DFT results

- Si2Sb2TeSe5 (space group P1), pressurized to 3 GPa: rVV10 volume 26.1 Å³/atom
- Hf2Nb2CN3 (space group P4/mmm): GGA-PBEsol volume 11.1 Å³/atom
- CsZnSbBr6 (space group P312): r²SCAN highest zone-centre vibration of the computed cell 189.2 cm⁻¹
- carbon tetrafluoride phase II, pressurized to 1 GPa: DD-r2SCANH computed band gap 17.27 eV
- ordered Al0.25In0.75N (space group Pm-3m): PET-OMat-S (machine-learned potential) volume 12.1 Å³/atom
- Ti2C (space group Cmcm): MACE-MPA-0 (machine-learned potential) volume 13.1 Å³/atom
- InGaI6 (space group C2), on the lattice of InGaAt6: HSE06+D3(BJ) (remark: without LO-TO splitting) highest zone-center phonon frequency 177 cm-1
- alpha-zinc diphosphide, +1% (001) biaxial strain: r2SCAN+D3(BJ) computed smallest direct gap 1.648 eV; vs measured: unstrained ZnP2 (P41212): smallest direct gap = 2.46 eV (optical spectra)
- Sc2CS (space group R3m), +2% biaxial strain in the (0001) plane, other dimensions held: SevenNet-0 (machine-learned potential) lowest optical phonon at the zone centre (negative if imaginary) 165.7 cm⁻¹
- CsAg2Bi (space group Pmmn): PET-MAD-S 1.6 (machine-learned potential) elastic Debye temperature 115.0 K
- TaV3Ge2C2 (space group P3m1): HSE formation energy -0.58 eV/atom
- Mg2Cd3S4Se (space group R3m): MACE-MPA-0 (machine-learned potential) formation energy -0.93 eV/atom
- Mo2CrMn3 (space group R-3m), -0.5% (0001) biaxial strain: r²SCAN (remark: without LO-TO splitting) highest zone-center phonon frequency 335 cm-1
- Li5PS (space group P4/mmm): GGA-PBEsol elastic Debye temperature 654.8 K
- Mg2Y3In (space group P-3m1): LDA (VWN)+SOC density of states within about 0.2 eV of the Fermi level 0.992 states/eV per atom
- NaTbO2 (space group I41/amd), -1% biaxial strain in the (001) plane: r²SCAN volume 13.7 Å³/atom